DFT results

ordered Ga₀.₇₅Al₀.₂₅N (P3m1, trigonal), +1% (101̄0) biaxial strain; GW (G0W0 from PBE); calculated direct band gap: 3.396 eV; vs experiment: Ga0.75Al0.25N (alloy, P63mc): band gap 3.95 eV (film, 106 nm, 300 K, spectroscopic ellipsometry)
w-BN (P6₃mc, hexagonal), uniaxial strain ε = +2% along [0001]; GW (G0W0 from PBE); calculated direct band gap: 9.859 eV; vs experiment: BN (hexagonal (h-BN), P63/mmc): smallest direct gap 6.4 eV (film, 300 K, photocurrent spectroscopy)
Al3 B3 N4 P2 (P3m1, trigonal); rVV10; DOS within ~0.4 eV of EF: 0.145 states/eV per atom
ThCr2Si2-type KNi₂Se₂, at 4.5 GPa; PET-MAD-S 1.6 (machine-learned potential); mean atomic volume: 18.2 Å³/atom; vs experiment: KNi2Se2 (I4/mmm) at ambient pressure: volume 20.49 Å³/atom (diffraction)
Br2 Cs2 Na2 O1 (I4/mmm, tetragonal); LDA; average electron effective mass: 0.35 m_e
Al1 Ga1 Se3 (R3c, rhombohedral); GGA-PBEsol (remark: doubtful: it includes the strain energy of another functional's geometry); E_form: -0.60 eV/atom
ordered Hf₀.₄Zr₀.₂Ti₀.₄N (R3̄m, rhombohedral), uniaxial strain ε = -1.5% along [0001]; GGA-PBE; mean atomic volume: 10.9 Å³/atom
Ge2 N4 Si1 (P2₁/m, monoclinic); HSE06@PBE; calculated direct band gap: 4.488 eV